| Crystal | Space group | experimental value | Functional | Result |
|---|---|---|---|---|
| triclinic Pt3ZrS4O16 | P1 | - | r2SCAN | cell volume per atom 12.7 Å^3/atom |
| kesterite SnMgCu2S4 | - | SnMgCu2S4 (I-4): band gap = 1.55 eV (film, optical absorption) | HSE06 | theoretical energy band gap 1.51 eV |
| Ba8Pt5 | Amm2 | - | r2SCAN | cell volume per atom 35.1 Å^3/atom |
| tetragonal BiGa16As11P4 | I-42m | - | HSE06 with spin-orbit coupling | energy gap E_g from the HSE06 hybrid functional with spin–orbit interaction 1.17 eV; VB-edge spin splitting Δ_v from HSE06 0.000 meV; VBM k-linear spin-splitting strength (HSE06+SOC) 0.05 eV Å; proportion of Rashba-type spin texture at the VB edge calculated with HSE06 0.00 %; uniaxial share of the spin texture around the valence band maximum, calculated with HSE06 50 %; overall single-axis fraction of the VBM spin texture (HSE06) 50 % |